DFT results

TlIn2WF8 in C2/m by r2SCAN+U => atomic volume 18 Å³/atom
C$_{12}$H$_{14}$CaN$_{8}$ in No. 14 by r2SCAN+rVV10 => atomic volume 10 Å³/atom
KC$_{3}$O$_{4}$N$_{5}$ in No. 14 by r²SCAN => atomic volume 13 Å³/atom; vs measured: volume 12.64 Å³/atom (170 K, diffraction)
ZnCoSc$_{4}$ in No. 216 by r²SCAN => atomic volume 19 Å³/atom
AcMg3Bi3 in R-3 by r2SCAN+rVV10 => atomic volume 34 Å³/atom
BaCu5Si2 in Immm by r²SCAN => atomic volume 17 Å³/atom
ZnMnIn2Br6 in P1 by r2SCAN+U+rVV10 => atomic volume 33 Å³/atom
RbTl2ReF8 in P2/m by r²SCAN => atomic volume 21 Å³/atom
orthorhombic AlPdY by r²SCAN => atomic volume 20 Å³/atom
Cu$_{2}$P$_{8}$Se$_{3}$I$_{2}$ in No. 57 by r2SCAN+rVV10 => atomic volume 26 Å³/atom
Ta$_{4}$ThO$_{12}$ in No. 139 by r²SCAN => atomic volume 14 Å³/atom
Mn3Ta2Se8 in Pbam by r²SCAN => atomic volume 23 Å³/atom